HSE06@PBE gives HfSiC2 [P3m1] a computed energy gap of 1.34 eV.
PBEsol gives ordered In₀.₇₅Ga₀.₂₅P [#160] a volume per atom of 24.1 Å3/atom.
r²SCAN predicts that calcite-type ferric borate (+1.6% uniaxial strain along [0001]) (remark: not the ground state) has a largest atomic spin magnetic moment of 4.213 μ_B, a strain energy of 1.243 meV atom⁻¹ and a uniaxial stress (+ tensile, − compressive) of 3.058 GPa. As measured, unstrained FeBO3 (R-3c) has an ordered moment of 4.7 μB (for Fe, at 77 K).
PBEsol gives ordered GeS₁.₅Se₀.₅ [#44] a ρ of 4.467 g/cc, a mean nearest-neighbour (NN) spacing of 2.430 angstrom, a length of lattice vector a of 6.841 angstrom, a lattice parameter b of 7.056 angstrom, a unit-cell edge length c of 9.870 angstrom and an average Ge-site bond length (6 nearest neighbors) of 2.451 angstrom.
PBEsol predicts that Fe₃Pd₂ [#139] (remark: doubtful) has a magnetic moment per atom of 1.82 Bohr magnetons per atom.
r2SCAN+SOC gives InAlC [#216] (remark: without LO-TO splitting) an ω_max(Γ) of 216 cm-1.
PBEsol predicts that Pb₂ZrNbO₆ [#123] (+2% biaxial strain in the (001) plane) has a density of states N(E) averaged over approximately EF ± 0.2 eV of 0.454 states/eV per atom, a strain energy of 11.59 meV atom⁻¹ and a ⟨σ∥⟩ (tension positive) of 6.599 GPa.
PBEsol gives Mg₂ScTa [#25] (+1% biaxial strain in the (001) plane) a density of states N(E) averaged over approximately EF ± 0.2 eV of 0.931 states/eV per atom, a strain energy of 0.905 meV atom⁻¹ and a ⟨σ∥⟩ (tension positive) of 1.016 GPa.